compound & symmetry & case & measured & theory & remark & result \\
\hline
TiTaAl₂ & Cmmm, #65 & - & - & MS2 & - & computed band gap 0.0 eV \\
AgCu5Sn2 & Pm & +3% biaxial strain in the (100) plane, other dimensions held & - & optB88-vdW & - & DOS near EF (about ±0.4 eV) 0.267 states/eV per atom \\
TaWCN & Cm, #8 & - & - & rev-vdW-DF2 & - & average volume per atom 11 A^3/atom \\
Bi₂OTe₂ & P4/nmm, #129 & - & - & PBEsol+D3(BJ) & - & computed band gap 0.4 eV \\
InLaNb2O7 & I-4m2 & - & - & HSEsol & - & computed minimum direct energy gap 2.200 eV \\
ZnSiN₂ & P3m1, #156 & -1.6% [11̄00] uniaxial strain & - & PBEsol & - & average transverse strain 0.414 % \\
PrOCl & P4/nmm & +3% biaxial strain in the (001) plane & unstrained PrOCl (P4/nmm): volume 18.63 Å³/atom (diffraction) & LDA & - & average volume per atom 18 A^3/atom \\
NaBiH6 & R-3 & +1.5% biaxial strain in the (0001) plane & - & PBE & doubtful & DOS near EF (about ±0.2 eV) 0.060 states/eV per atom \\
Hf₅NbN₆ & P3̄m1, #164 & - & - & r²SCAN & doubtful & formation energy -1.9 eV per atom \\
RbLiSO & P3m1, #156 & - & - & LAK & - & average volume per atom 23 A^3/atom \\
GeSnS₂Se₂ & - & 2D form, uniaxially strained by -2.4% along a shortest lattice vector & - & r²SCAN & - & in-plane lateral strain 0.627 % \\
Sr₃ZrTi₂O₉ & P4/mmm, #123 & - & - & PBE & - & average volume per atom 13 A^3/atom \\
LaMn2Ni3 & P6/mmm & - & - & WC & - & DOS near EF (about ±0.2 eV) 0.820 states/eV per atom; spin polarization near the Fermi level -11.76 %; highest spin moment of any atom 2.941 μ_B \\
La₂Ni₄Ge₃P & P4mm, #99 & - & - & PBE & - & average volume per atom 17 A^3/atom \\
Mg₃ZnO₄ & R3̄m, #166 & - & - & PBEsol & - & computed minimum direct energy gap 3.283 eV \\
GdFe4Al8 & I4/mmm & -2.4% biaxial strain in the (001) plane & unstrained GdFe4Al8 (ThMn12 type, I4/mmm): a = 8.75, c = 5.01 Å (X-ray diffraction) & PBEsol & - & unit-cell parameter a 8.430 Å; cell parameter along the c axis 5.016 Å; crystallographic density Dx 5.558 g/cc; average nearest-neighbor distance 2.526 Å; minimum distance from Al to its nearest neighbors 2.464 Å; d_max from Al to its first coordination shell 3.155 Å \\